DFT results

- tausonite (strontium titanium oxide): PET-OMat-S+D3(BJ) (machine-learned potential) average volume per atom 12 A^3/atom [experiment: volume = 11.91 Å³/atom (diffraction)]
- SnSi5C2 [P-42m]: r2SCAN average volume per atom 15 A^3/atom
- Hf4TaVNb2N8 [Fmm2]: r2SCAN average volume per atom 11 A^3/atom
- TiPtNiAl3 [Amm2]: EAM (force field) (remark: doubtful: it relaxed to a cell whose proportions differ from the given one's by over 8%) average volume per atom 15 A^3/atom
- SnSi7Ge7C [R3m]: LDA average volume per atom 20 A^3/atom
- ZnCdSeTe [Cm]: PBE average volume per atom 30 A^3/atom
- silver subfluoride (Ag2F): LDA average volume per atom 14 A^3/atom [experiment: volume = 14.56 Å³/atom (diffraction)]
- Hf2ZrS4Se2 [C2/m]: r²SCAN+D3(BJ) average volume per atom 24 A^3/atom